DFT results

Task: estimate the LDA result for monoclinic ordered Sn0.5Ge0.5S [P21/m].
Answer: directionally averaged hole effective mass (harmonic mean) 0.460 m_0

Task: estimate the PBE+D4 result for trigonal S [P3121].
Answer: VRH shear modulus G 11.21 GPa, Hill-averaged Young's modulus 28.26 GPa, elastic stiffness coefficient c11 18.21 GPa, elastic stiffness coefficient c12 6.73 GPa and elastic stiffness coefficient c13 15.63 GPa
Experimentally, S (Fddd) has a Young's modulus of 19.4 GPa. Experimentally, S (amorphous, glassy) has a shear modulus of 2.1 GPa (273 K).

Task: estimate the PBEsol result for orthorhombic AlO3Y [Imma].
Answer: calculated direct gap Eg,dir 4.341 eV

Q: What does PBEsol give for tetragonal N3Nb2Ti [P4/mmm] (+3.38% shear deformation between [110] and [001])?
A: The density of states within about 0.4 eV of the Fermi energy is 0.465 states/eV per atom, the strain-induced change in total energy is 3.610 meV atom⁻¹ and the shear component of the stress tensor is 3.548 GPa.

Task: estimate the PET-OMat-S (machine-learned potential) result for orthorhombic O7TaY3 [Cmcm] (+1% isotropic strain within the (001) plane).
Answer: volume 14 Å³/atom
In the lab, unstrained O7TaY3 (C2221) shows a volume of 13.17 Å³/atom (diffraction).

Q: What does MACE-MPA-0 (machine-learned potential) give for orthorhombic O2PbSr [Pma2]?
A: The E_f is -2.0 eV atom⁻¹.

Task: estimate the PBE result for 2H-Ge (+2.4% isotropic strain within the (10-10) plane).
Answer: volume 25 Å³/atom
In experiments on unstrained Ge (Fd-3m), the volume is 22.64 Å³/atom (298 K, diffraction).

Q: What does TPSS give for monoclinic ordered NiSi0.25Ge0.75 [Pm]?
A: The density of states within about 0.2 eV of the Fermi energy is 0.307 states/eV per atom.

Task: estimate the PBE result for monoclinic CoPt2Si4Ti [Pm] (uniaxial strain ε = -1.5% along [010]).
Answer: calculated electronic band gap 0.0 eV

Task: estimate the PET-OMat-S (machine-learned potential) result for monoclinic AlN5Sc3Y [Cm] (remark: without LO-TO splitting).
Answer: highest optical phonon frequency at Γ 649 cm^-1

Q: What does SCAN give for TaNbW2 [Pm] (remark: doubtful: it includes the strain energy of another functional's geometry)?
A: The total energy with respect to the P2/m-ordered phase is -5.077 meV atom⁻¹.

Q: What does LDA give for cubic ClCsO4 (uniaxial strain ε = -1% along [110])?
A: The volume is 18 Å³/atom.
Experimentally, unstrained ClCsO4 (F-43m) has a volume of 21.01 Å³/atom (diffraction).

Task: estimate the RPBE result for MnFePt6 [P4/mmm].
Answer: volume 15 Å³/atom

Q: What does r2SCAN give for alpha-CsI3Sn (uniaxial strain ε = +2% along [001])?
A: The tension-positive uniaxial stress is 0.726 GPa.

Q: What does PBEsol give for WAl3 [I4/mmm] (remark: without LO-TO splitting)?
A: The highest optical phonon frequency at Γ is 374 cm^-1.

Q: What does r2SCAN give for orthorhombic CNNb2 [Pmmm] (ordered, space group P4/mmm) (remark: doubtful: it includes the strain energy of another functional's geometry)?
A: The total energy with respect to the Pmm2-ordered phase is 21.63 meV atom⁻¹.